DFT results

DFT-PBEsol predicts that Ba2LaNbO6 [Pmm2] has a calculated band gap Eg of 2.55 eV.

DFT-PBE predicts that Pt3Sn2Zn3 [R3m] has a density of states within about 0.2 eV of the Fermi energy of 0.302 states/eV per atom.

PBE+U predicts that CrLa2O6V [P21/c] has a total magnetic moment per atom of 0.10 μ_B/atom.

MACE-MPA-0 (machine-learned potential) gives Sc2InN3 [Immm] an E_f of -1.20 eV per atom.

DFT (LDA) gives breathing pyrochlore Cr4CuInS8 (remark: doubtful: it includes the strain energy of another functional's geometry) an E_f of -0.68 eV per atom.

SevenNet-0 (machine-learned potential) gives HfTiNb2N4 [P2/m] a volume per atom of 10.9 A^3/atom.

DFT (LDA) gives AlIn3P3Sb [R3m] a calculated direct band gap of 0.287 eV.

DFT-PBE gives Al12CoMn [Amm2] a lattice constant a of 8.788 Å, a lattice constant b of 7.437 Å and a lattice parameter c of 6.501 Å.

As measured, Rh (Fm-3m) at ambient pressure has a volume of 13.75 Å³/atom (diffraction). DFT-r2SCAN gives Rh (at 5 GPa) a volume per atom of 13.7 A^3/atom.

PET-OMAD-S (machine-learned potential) gives ordered Sn0.25Si0.25Ge0.5 [I-42d] (-1.5% biaxial strain in the (001) plane) a volume per atom of 24.2 A^3/atom.

PET-OMat-S+D3(BJ) (machine-learned potential) predicts that ordered W0.5Mo0.5Te2 [P-6m2] has a C44 of 25.97 GPa and a Poisson's ratio (Hill) of 0.229.

DFT-r2SCAN gives AuZn [Pm-3m] (on the lattice of CuZn) a C44 of 151.7 GPa and a Poisson's ratio (Hill) of 0.408.

As measured, Pt (Fm-3m) has a shear modulus of 61 GPa (polycrystal, 291 K, pure, cast), a Young's modulus of 170 GPa (fcc), a C11 of 347 GPa (cubic, single crystal, 298 K) and a C12 of 250.7 GPa (cubic, single crystal). DFT-r2SCAN predicts that Pt [Fm-3m] has a density of states within about 0.2 eV of the Fermi energy of 1.790 states/eV per atom, an average Fermi velocity of 4.208 10⁵ m/s, an arithmetic mean of the Voigt and Reuss shear moduli of 48.47 GPa, a VRH Young's modulus of 137.1 GPa, a C11 of 318.2 GPa and a C12 of 239.6 GPa.

GFN1-xTB (tight binding) gives C11Sn [P-6m2] a volume per atom of 11.1 A^3/atom.

PBE+D3(BJ) gives W4Se5Te3 [P3m1] (-1.5% uniaxial strain along [1-100]) an E(ε) − E(0) of 2.858 meV/atom and a longitudinal stress in uniaxial tension (+) or compression (−) of -2.767 GPa.

DFT-PBEsol predicts that HfN3NbZr [P21/m] has a calculated band gap Eg of 0.00 eV.